Within MACE-MPA-0 (machine-learned potential), tetragonal UPt2In (No. 139) (biaxially strained by +1% in the (001) plane) is found to have a volume per atom of 20.2 Å^3/atom.
rhombohedral Sn4Ge5Si5 (No. 160) (biaxially strained by -2% in the (0001) plane) was studied in PBEsol, where its E(ε) − E(0) equals 9.892 meV per atom and its ⟨σ_∥⟩ (tension positive) equals -3.178 GPa.
Within WC, hexagonal ordered Ba0.5Sr0.5Si2 (No. 191) (remark: doubtful: it includes the strain energy of another functional's geometry) is found to have a formation energy from the elements of -0.38 eV/atom.
Within PBEsol, tetragonal CoAu2Pd (No. 123) (remark: without LO-TO splitting) is found to have a highest optical phonon frequency at Γ of 218 cm-1.
Within r2SCAN, orthorhombic Ga4Al3P4As3 (No. 44) is found to have a cell parameter a of 3.930 Å, a b-axis length of 3.930 Å, a lattice parameter c of 38.80 Å, a theoretical density of 3.926 g/cm³ and an average distance from each atom to its closest neighbor of 2.397 Å.
Within PBEsol, rhombohedral ordered Cd0.375Hg0.625Se0.5Te0.5 (No. 160) is found to have a volume per atom of 31.6 Å^3/atom.
orthorhombic SrHfO3 (No. 63) was studied in r2SCAN, where its formation energy from the elements equals -3.75 eV/atom. In experiments on SrHfO3 (Pnma), the formation enthalpy is -1784 kJ/mol (298 K, Kubaschewski's thermochemical tables).
rhombohedral In6GaN7 (No. 146) was studied in r2SCAN, where its theoretical density equals 6.786 g/cm³, its average distance from each atom to its closest neighbor equals 2.089 Å, its cell parameter a equals 9.219 Å, its lattice parameter c equals 8.543 Å and its mean N-site bond distance (CN = 4) equals 2.137 Å.
trigonal Ag2TiN2 (No. 164) was studied in PBEsol (remark: without LO-TO splitting), where its highest optical phonon frequency at Γ equals 595 cm-1.
hexagonal Ca2Ag (No. 189) was studied in BLYP (remark: doubtful: it includes the strain energy of another functional's geometry), where its formation energy from the elements equals -0.37 eV/atom.
tetragonal CuHfN2 (No. 141) was studied in r2SCAN, where its spectral reflectance at 589 nm equals 23.14 %, its refractive index n (λ = 589 nm) equals 1.522, its optical constant k at λ = 589 nm equals 1.249, its refractive index n (λ = 193 nm) equals 2.151 and its optical constant k at λ = 193 nm equals 1.437.
Within r2SCAN, rhombohedral ordered Cd0.25Hg0.75S (No. 160) (+2.4% uniaxial deformation along [1-100]) is found to have a cell parameter a of 4.255 Å, a lattice parameter c of 40.76 Å, a theoretical density of 6.692 g/cm³, an average distance from each atom to its closest neighbor of 2.565 Å, a smallest first-neighbour distance of mercury of 2.570 Å and a longest Hg bond length in the first coordination shell of 2.580 Å.